Computed values

According to r2SCAN+rVV10, triclinic K2Na2Se3S3 (P1, No. 1) has an energy of formation of -0.86 eV per atom.

At the r2SCAN+rVV10 level, monoclinic Cs2GeBrCl3 (Cm, No. 8) shows an energy of formation of -1.72 eV per atom.

At the DFT (r2SCAN) level, hexagonal Fe6GaAs (P-6m2, No. 187) shows an energy of formation of -0.05 eV per atom.

According to HSE06+D3, trigonal calcium hydroxide (Ca(OH)2) (P-3m1, No. 164) has an energy of formation of -2.01 eV per atom. Experiment gives it a formation enthalpy of -986.1 kJ/mol (298.15 K, assessed experimental reference value).

At the DFT (r2SCAN) level, rhombohedral MoAl5 (R32, No. 155) shows an energy of formation of -0.26 eV per atom.

According to r2SCAN+rVV10, CsTaNF3 (P-62m) has an energy of formation of -2.65 eV per atom.

According to r2SCAN+rVV10, Na3VSe3S (R3c) has an energy of formation of -1.12 eV per atom.

According to DFT (r2SCAN), rhombohedral ScZrCN (R3m, No. 160) has an energy of formation of -1.48 eV per atom.

At the DFT (r2SCAN) level, BaGe2P2 (P42mc) shows an energy of formation of -0.63 eV per atom.

According to hybrid DFT (HSE06), monoclinic CsRbP2H4 (Pm, No. 6) has an energy of formation of -0.32 eV per atom.

At the DFT (r2SCAN) level, cubic ZrCu2Cd (Fm-3m, No. 225) shows an energy of formation of -0.18 eV per atom.

According to r2SCAN+rVV10, cubic ordered PtGa1.5Al0.5 (Pn-3m, No. 224) has an energy of formation of -0.69 eV per atom.

According to DFT (r2SCAN), monoclinic Li3Cu2SbO6 (C2/c, No. 15) has an energy of formation of -1.57 eV per atom.

According to DFT (r2SCAN), tetragonal Cs2ZnSiO4 (I-4, No. 82) has an energy of formation of -2.28 eV per atom.

At the r2SCAN+rVV10 level, monoclinic Zr(CN2)2 (C2/c, No. 15) shows an energy of formation of -0.59 eV per atom.

At the DFT (r2SCAN) level, tetragonal ScFeZnGa4 (P4/mmm, No. 123) shows an energy of formation of -0.34 eV per atom.